[hybrid DFT (HSE06)] orthorhombic Tl2Cu2ZrTe4 in C222: calculated minimum direct band gap = 1.59 eV, calculated band gap including spin-orbit coupling = 0.82 eV
[hybrid DFT (HSE06)] monoclinic strontium dialuminate (SrAl4O7) in C2/c: calculated minimum direct band gap = 5.55 eV [lab value: SrAl4O7 (C2/c): optical gap = 5.11 eV (powder, doped with 15% Dy3+, combustion synthesis, UV absorption)]
[hybrid DFT (HSE06)] tetragonal AgZn2GaO4 in I-42m: calculated minimum direct band gap = 1.94 eV
[hybrid DFT (HSE06)] Ag3AsSe4 in Pmn21: calculated minimum direct band gap = 0.96 eV, calculated band gap including spin-orbit coupling = 0.92 eV
[r2SCAN+U] trigonal Mg2ZnO3 in P-3m1: calculated minimum direct band gap = 3.98 eV
[hybrid DFT (HSE06)] monoclinic silver carbonate (Ag2CO3) in P21/m: calculated minimum direct band gap = 2.65 eV, calculated band gap including spin-orbit coupling = 1.87 eV [lab value: band gap = 2.36 eV (monoclinic, powder, UV-vis diffuse reflectance)]
[hybrid DFT (HSE06)] half-Heusler ScAuSn in F-43m: calculated minimum direct band gap = 1.68 eV, calculated band gap including spin-orbit coupling = 0.16 eV
[hybrid DFT (HSE06)] orthorhombic copper zinc silicon selenide (Cu2ZnSiSe4) in Pmn21: calculated minimum direct band gap = 1.73 eV, calculated band gap including spin-orbit coupling = 1.69 eV [lab value: smallest direct gap = 2.35 eV (wurtz-stannite, 300 K), band gap = 2.35 eV (roughly, a direct gap, at room temperature, by electrolyte electroreflectance, on a single crystal)]
[r2SCAN+rVV10] orthorhombic Li2HfSe2S in Immm: calculated minimum direct band gap = 1.49 eV
[hybrid DFT (HSE06)] orthorhombic GdSI in Pmmn: calculated minimum direct band gap = 3.58 eV
[hybrid DFT (HSE06)] NaZnAs in P4/nmm: calculated minimum direct band gap = 1.22 eV
[hybrid DFT (HSE06)] monoclinic strontium orthotellurate (Sr3TeO6) in P21/c: calculated minimum direct band gap = 5.41 eV, calculated band gap including spin-orbit coupling = 5.23 eV
[hybrid DFT (HSE06)] orthorhombic Ca2Cl3F in Ibam: calculated minimum direct band gap = 6.23 eV
[hybrid DFT (HSE06)] orthorhombic Ba2PN3 in Cmce: calculated minimum direct band gap = 2.49 eV, calculated band gap including spin-orbit coupling = 2.49 eV
[hybrid DFT (HSE06)] tetragonal Hg2Cd2ZnSe5 in I-4m2: calculated minimum direct band gap = 0.78 eV, calculated band gap including spin-orbit coupling = 0.66 eV
[hybrid DFT (HSE06)] rhombohedral Pr3HoO6 in R-3 (remark: 4f levels left out): calculated minimum direct band gap = 5.46 eV, calculated band gap including spin-orbit coupling = 5.40 eV
[hybrid DFT (HSE06)] PrBi7Sn6O24 in P1 (remark: 4f levels left out): calculated minimum direct band gap = 3.04 eV, calculated band gap including spin-orbit coupling = 2.82 eV
[hybrid DFT (HSE06)] tetragonal ZnGa2GeN4 in I-42m: calculated minimum direct band gap = 3.00 eV, calculated band gap including spin-orbit coupling = 3.00 eV, ρ_calc = 6.10 g/cm3, energy above the convex hull of competing phases = 9 meV per atom [lab value: ZnGa2GeN4 (alloy, P63mc): band gap = 3.02 eV]
[hybrid DFT (HSE06)] sulvanite-type Cu3TaS4 in P-43m: calculated minimum direct band gap = 3.48 eV, calculated band gap including spin-orbit coupling = 2.93 eV, ρ_calc = 4.78 g/cm3, energy above the convex hull of competing phases = -88 meV per atom [lab value: optical gap = 2.7 eV (at an unstated temperature, by optical absorption)]
[r2SCANh] Li2SrSnTe4 in I-42m: calculated minimum direct band gap = 1.30 eV, calculated band gap including spin-orbit coupling = 1.30 eV, ρ_calc = 4.71 g/cm3, energy above the convex hull of competing phases = 11 meV per atom
[hybrid DFT (HSE06)] cubic AgGa5S8 in F-43m: calculated minimum direct band gap = 1.18 eV
[hybrid DFT (HSE06)] tetragonal MgZn3Te4 in I-42m: calculated minimum direct band gap = 2.35 eV, calculated band gap including spin-orbit coupling = 2.05 eV, ρ_calc = 5.03 g/cm3, energy above the convex hull of competing phases = 11 meV per atom [lab value: MgZn3Te4 (alloy, F-43m): band gap = 2.4 eV (UV-vis-NIR transmittance)]
[hybrid DFT (HSE06)] tetragonal Cs2HgSiTe4 in I-42m: calculated minimum direct band gap = 1.97 eV, calculated band gap including spin-orbit coupling = 1.37 eV
[hybrid DFT (HSE06)] pyrite-type magnesium ditelluride: calculated minimum direct band gap = 1.83 eV, calculated band gap including spin-orbit coupling = 1.72 eV
[DFT (LDA)] tetragonal Zn5TeSe4 in I-4: calculated minimum direct band gap = 1.21 eV
[hybrid DFT (HSE06)] tetragonal MgZn4Se5 in I-4: calculated minimum direct band gap = 2.65 eV, calculated band gap including spin-orbit coupling = 2.51 eV
[hybrid DFT (HSE06)] monoclinic Nd2Ta2O7Cl2 in C2/m (remark: 4f levels left out): calculated minimum direct band gap = 4.72 eV
[hybrid DFT (HSE06)] rhombohedral Zn3In2Te6 in R3: calculated minimum direct band gap = 1.56 eV, calculated band gap including spin-orbit coupling = 1.24 eV
[hybrid DFT (HSE06)] tetragonal Tl2HgSiSe4 in I-42m: calculated minimum direct band gap = 1.32 eV, calculated band gap including spin-orbit coupling = 1.10 eV
[hybrid DFT (HSE06)] tetragonal CaGeN2 in I-42d: calculated minimum direct band gap = 4.00 eV, calculated band gap including spin-orbit coupling = 4.00 eV
[hybrid DFT (HSE06)] monoclinic K2Mg2O3 in P21/c: calculated minimum direct band gap = 4.63 eV
[SCAN] monoclinic Mg2ZnTe3 in Cc: calculated minimum direct band gap = 2.47 eV